1. NbTiHfN₃ (No. 107): PET-OMat-S (machine-learned potential) (remark: without LO-TO splitting) highest phonon wavenumber at q = 0 (without LO–TO splitting) 629 cm⁻¹
2. WS2, sheet: rev-vdW-DF2 (remark: without LO-TO splitting) highest phonon wavenumber at q = 0 (without LO–TO splitting) 432 cm⁻¹
3. ordered CdSe₀.₅Te₀.₅ (No. 115), (001) biaxial strain, ε = +2%: optB88-vdW (remark: without LO-TO splitting) highest phonon wavenumber at q = 0 (without LO–TO splitting) 157 cm⁻¹
4. beta′-ZnAg (No. 221): r2SCAN meta-GGA (remark: without LO-TO splitting) highest phonon wavenumber at q = 0 (without LO–TO splitting) 157 cm⁻¹
5. NiPtSi₂ (No. 26), pressure: 10 GPa: DFT (PBEsol) (remark: without LO-TO splitting) highest phonon wavenumber at q = 0 (without LO–TO splitting) 435 cm⁻¹
6. BiGaFe₃Y (No. 187): SevenNet-l3i5 (machine-learned potential) (remark: not the ground state; without LO-TO splitting) highest phonon wavenumber at q = 0 (without LO–TO splitting) 280 cm⁻¹
7. WSSe (No. 164), (0001) biaxial strain, ε = -1.5%: PBE+D3(BJ) (remark: without LO-TO splitting) highest phonon wavenumber at q = 0 (without LO–TO splitting) 427 cm⁻¹ [expt.: WSSe (P3m1): highest zone-centre phonon 422 cm⁻¹ (film, 1 layer, 10 K, Raman)]
8. MoSi2-type AlAu₂, pressure: 16 GPa: r2SCAN meta-GGA (remark: without LO-TO splitting) highest phonon wavenumber at q = 0 (without LO–TO splitting) 250 cm⁻¹